crystal  symmetry  case  functional  remark  result  lab value
InAlSe3  P63/mmc  at 6 GPa  GW (G0W0@PBE)  doubtful: the step to a band edge, which was taken from another method's bands, may not hold here  computed band gap 0.75 eV  -
PbSnI4  R-3m, No. 166  -  rev-vdW-DF2  -  volume 41.7 Å³/atom  -
Pb2GeSiO8  Pmmm  -  PBE  -  volume 11.7 Å³/atom  -
Er2Ni21B6  Fm-3m, No. 225  -  PBE  -  energy of formation -0.35 eV/atom  -
SnGe4Si7  Cm, No. 8  +1.5% uniaxial strain along [010]  PBE  -  volume 22.8 Å³/atom  -
AlB7N8  Cm, No. 8  at 4 GPa  r2SCAN+D3(BJ)  doubtful  hole mass (harmonic mean over directions) 1.075 m_e  -
Hf2MnCo  P4/mmm  P4/mmm order with 33% unlike pairs  PBE  -  density of states within about 0.4 eV of the Fermi level 0.669 states/eV per atom  -
WMoS2Se2  P-6m2  +1.5% biaxial strain in the (0001) plane  LDA (VWN)  -  computed band gap 0.30 eV  WMoS2Se2 (alloy, P63/mmc): optical gap 1.74 eV (nanostructure, UV-Vis absorbance)
Pb2CuTeO6  I4/m, No. 87  +2% biaxial strain in the (001) plane, other dimensions held  SevenNet-l3i5 (machine-learned potential)  -  energy relative to the unstrained cell 8.598 meV/atom; mean in-plane stress, positive in tension 4.904 GPa  -
Mn2AsCl  P4mm, No. 99  -  RPBE  -  largest spin moment on one atom 3.459 μB  -
AlInMnNi  P4/mmm, No. 123  +2% biaxial strain in the (001) plane  PBE  -  density of states within about 0.2 eV of the Fermi level 0.564 states/eV per atom; spin polarisation near the Fermi level -3.17 %; largest spin moment on one atom 2.898 μB; energy relative to the unstrained cell 3.793 meV/atom; mean in-plane stress, positive in tension 2.198 GPa  -
Ga3P2As  Imm2  +2.4% uniaxial strain along [001], other dimensions held  PBE  -  mean electron mass 0.06 m_e  -
β-CoAl  -  -  PBEsol  doubtful  mean Fermi velocity 2.944 10⁵ m/s  -
Cd3Te3O10  P21  -  MACE-MPA-0+D3(BJ) (machine-learned potential)  -  energy of formation -1.27 eV/atom  -
PtSi  P6_3mc, No. 186  -  PBE  -  energy of formation -0.40 eV/atom  PtSi (Pnma): formation enthalpy -120 kJ/mol, or -0.62 eV/atom (298.15 K)
SnCSi2Te8  P3m1, No. 156  -  SevenNet-l3i5 (machine-learned potential)  -  volume 59.8 Å³/atom  -
TaNbCN  P4/mmm, No. 123  -  PBEsol  -  energy of formation -0.93 eV/atom  -
CoPtF4  Cmmm, No. 65  -  HSE06  doubtful: the run may have ended in a false, metastable or unconverged electronic or spin state  computed band gap 2.54 eV  -
Sr2Bi2O4BrCl  Amm2  -2.25% biaxial strain in the (001) plane  PBEsol  -  hole mass (harmonic mean over directions) 2.507 m_e  -
TaAlB4  Pmmm  -  PBEsol  -  volume 8.7 Å³/atom  -
Co2ZrTiO6  R3, No. 146  -  rigid-ion Morse (force field)  -  elastic constant C44 43.44 GPa; Poisson's ratio (Hill average) 0.311; longitudinal speed of sound in a polycrystal 6.658 km/s; transverse speed of sound in a polycrystal 3.485 km/s; elastic Debye temperature 517.6 K  -
LuScO3  I4/mcm, No. 140  -  HSE06  -  computed band gap 4.24 eV  -
Li2AlInTe4  I-4, No. 82  -  PBEsol+D3(BJ)  -  computed smallest direct gap 1.814 eV  -
Ni  Fm-3m  +1.5% biaxial strain in the (001) plane  PBEsol  -  computed band gap 0.00 eV  unstrained Ni (Fm-3m): band gap 0 eV (a metal, no gap)
Hf3Ti2Ga3  P63/mcm  +0.8% biaxial strain in the (0001) plane  PET-OMat-S (machine-learned potential)  -  volume 18.5 Å³/atom  -
NiN6H12O4  C2/m, No. 12  -  r2SCAN+rVV10  -  largest spin moment on one atom 1.571 μB  -
Ta2B  P-3m1  on the lattice of Ta2C  WC  -  density of states within about 0.2 eV of the Fermi level 0.626 states/eV per atom; mean Fermi velocity 4.323 10⁵ m/s  -
VSnS4  P3m1, No. 156  -  PBEsol  -  net moment 0.17 μB/atom  -
In3AlN3As  Pm, No. 6  -  PBEsol  -  mean distance from the As site to its 4 nearest neighbours 2.596 Å  -
beta-Sn  -  +1% biaxial strain in the (001) plane  PBE  -  strain normal to the (001) plane -0.679 %  -
CdPtAgGa  F-43m, No. 216  -  revPBE+SOC  -  density of states within about 0.2 eV of the Fermi level 0.335 states/eV per atom; mean Fermi velocity 9.937 10⁵ m/s  -
Sr2ZrSnO6  I4/m, No. 87  -  PBE  -  computed smallest direct gap 3.842 eV  -